{"formula": "Rh1 Si1", "sg": "P21/c", "xc": "optB88-vdW", "a-axis lattice constant [Å]": 4.622, "b-axis length [Å]": 4.585, "unit cell dimension c [Å]": 5.665, "lattice angle β [deg]": 114.43, "observed": "a = 4.589, b = 4.573, c = 5.524 Å (powder, on the paper's own axes)"}
{"formula": "pyrite-type RhSe2", "sg": "Pa-3", "xc": "MS2", "a-axis lattice constant [Å]": 6.004, "observed": "a = 6.002 Å (pyrite, 66.7 at.% Se, X-ray powder diffraction)"}
{"formula": "Mn1 O4 Pb2", "sg": "P-421c", "xc": "optB86b-vdW", "a-axis lattice constant [Å]": 12.821, "unit cell dimension c [Å]": 5.153, "observed": "a = 12.773, c = 5.142 Å (diffraction)"}
{"formula": "La2O2Te", "sg": "I4/mmm", "xc": "HSE06+D3", "a-axis lattice constant [Å]": 4.066, "unit cell dimension c [Å]": 12.846, "observed": "a = 4.119, c = 13.085 Å (powder X-ray diffraction)"}
{"formula": "Ge1 Mg2 Se4", "sg": "Pnma", "xc": "r2SCAN meta-GGA", "a-axis lattice constant [Å]": 13.511, "b-axis length [Å]": 7.858, "unit cell dimension c [Å]": 6.344}
{"formula": "Dy1 Fe1 O3", "sg": "Pnma", "xc": "RPBE", "a-axis lattice constant [Å]": 5.694, "b-axis length [Å]": 7.743, "unit cell dimension c [Å]": 5.337, "observed": "a = 5.596, b = 7.629, c = 5.301 Å (293 K, diffraction, on the paper's own axes)"}
{"formula": "Zn2GeO4", "sg": "R-3", "xc": "DFT-LDA", "a-axis lattice constant [Å]": 14.081, "unit cell dimension c [Å]": 9.394, "observed": "a = 14.27, c = 9.581 Å (diffraction)"}
{"formula": "Br1 Cs1 I2 Pb1", "sg": "Pnma", "xc": "DFT (PBEsol)", "a-axis lattice constant [Å]": 8.928, "b-axis length [Å]": 11.546, "unit cell dimension c [Å]": 8.513}
{"formula": "C15 HoPt2", "xc": "DFT (PBEsol)", "a-axis lattice constant [Å]": 7.567, "observed": "a = 7.586 Å (diffraction)"}
{"formula": "ThMn12-type TiBe12", "xc": "optB86b-vdW", "a-axis lattice constant [Å]": 7.318, "unit cell dimension c [Å]": 4.136, "observed": "a = 7.35 Å (Mn12Th type)"}
{"formula": "Ca1 H2 O2", "sg": "P-3m1", "xc": "B3LYP", "a-axis lattice constant [Å]": 3.624, "unit cell dimension c [Å]": 5.108, "observed": "a = 3.584, c = 4.896 Å (CdI2 type)"}
{"formula": "Ba2 In1 Sm1 Te5", "sg": "Cmc21", "xc": "PBE0", "a-axis lattice constant [Å]": 4.576, "b-axis length [Å]": 20.515, "unit cell dimension c [Å]": 14.306, "observed": "a = 4.535, b = 20.151, c = 14.086 Å (153 K, diffraction, on the paper's own axes)"}
{"formula": "TlAgTe2", "sg": "I-4m2", "xc": "BLYP", "a-axis lattice constant [Å]": 3.861, "unit cell dimension c [Å]": 18.434, "observed": "a = 3.92, c = 15.22 Å (298 K)"}
{"formula": "ZrPd", "sg": "Cmcm", "xc": "optB86b-vdW", "a-axis lattice constant [Å]": 3.347, "b-axis length [Å]": 10.343, "unit cell dimension c [Å]": 4.352}
{"formula": "ZrMo2 Laves phase", "xc": "r2SCAN+D3", "a-axis lattice constant [Å]": 7.563, "observed": "a = 7.596 Å (C15)"}
{"formula": "Cu1 Nb2 Se12 Tl3", "sg": "P21/c", "xc": "PBE0", "a-axis lattice constant [Å]": 9.947, "b-axis length [Å]": 13.864, "unit cell dimension c [Å]": 17.194, "lattice angle β [deg]": 119.04}
{"formula": "Ca2Mg5Si8O22(OH)2", "sg": "C2/m", "xc": "r2SCANh", "a-axis lattice constant [Å]": 9.830, "b-axis length [Å]": 17.996, "unit cell dimension c [Å]": 5.268, "lattice angle β [deg]": 104.70}
{"formula": "fluorapatite (Ca5(PO4)3F)", "xc": "AM05", "a-axis lattice constant [Å]": 9.395, "unit cell dimension c [Å]": 6.853, "observed": "a = 9.368, c = 6.884 Å (fluorapatite, 298 K, X-ray diffraction)"}
{"formula": "Heusler Mn2VAl", "xc": "DFT (PBEsol)", "a-axis lattice constant [Å]": 5.741, "observed": "a = 5.875 Å (L21)"}
{"formula": "B2 LuPd", "xc": "optB86b-vdW", "a-axis lattice constant [Å]": 3.410, "observed": "a = 3.422 Å (diffraction)"}
{"formula": "Heusler Ni2VSn", "xc": "revPBE", "a-axis lattice constant [Å]": 6.101, "observed": "a = 6.035 Å (diffraction)"}
{"formula": "NiTa2O6", "sg": "P42/mnm", "xc": "LAK", "a-axis lattice constant [Å]": 4.755, "unit cell dimension c [Å]": 9.187, "observed": "a = 4.7, c = 9.1 Å (trirutile)"}
{"formula": "Cr5B3", "sg": "I4/mcm", "xc": "SCAN", "a-axis lattice constant [Å]": 5.396, "unit cell dimension c [Å]": 9.855, "observed": "a = 5.48 Å (D8_l (Cr5B3 type))"}
{"formula": "Eu1 K1 P1 Se4", "sg": "P21/m", "xc": "vdW-DF3-opt2", "a-axis lattice constant [Å]": 6.770, "b-axis length [Å]": 6.859, "unit cell dimension c [Å]": 8.911, "lattice angle β [deg]": 107.96, "observed": "a = 6.847, b = 6.952, c = 9.044 Å (crystal structure refinement, on the paper's own axes)"}
{"formula": "PbFCl-type SrClF", "xc": "r2SCAN meta-GGA", "a-axis lattice constant [Å]": 4.122, "unit cell dimension c [Å]": 6.982, "observed": "a = 4.11 Å (E0_1 type)"}
{"formula": "As1 Rb3 S11 Ta2", "sg": "Cc", "xc": "AM05", "a-axis lattice constant [Å]": 14.585, "b-axis length [Å]": 13.360, "unit cell dimension c [Å]": 9.738, "lattice angle β [deg]": 97.27}
{"formula": "half-Heusler HfNiSn", "sg": "F-43m", "xc": "HSE06 hybrid DFT", "a-axis lattice constant [Å]": 6.074, "observed": "a = 6.08 Å (half-Heusler, synchrotron powder XRD)"}
{"formula": "NaCl-type NdN", "xc": "LAK", "a-axis lattice constant [Å]": 5.207, "observed": "a = 5.15 Å (NaCl type)"}
{"formula": "K", "sg": "Im-3m", "xc": "RPBE", "a-axis lattice constant [Å]": 5.437, "observed": "a = 5.344 Å (bcc, 298 K)"}
{"formula": "CaB3O3(OH)5·4H2O", "sg": "P21/c", "xc": "r2SCAN meta-GGA", "a-axis lattice constant [Å]": 8.321, "b-axis length [Å]": 12.025, "unit cell dimension c [Å]": 10.568, "lattice angle β [deg]": 114.11}
{"formula": "α-Gd", "xc": "r2SCAN+rVV10", "a-axis lattice constant [Å]": 3.616, "unit cell dimension c [Å]": 5.864, "observed": "a = 3.64, c = 5.8 Å (A3)"}
{"formula": "RbFeMo2O8", "sg": "P-3m1", "xc": "optB88-vdW", "a-axis lattice constant [Å]": 5.728, "unit cell dimension c [Å]": 7.356, "observed": "a = 5.69, c = 7.48 Å"}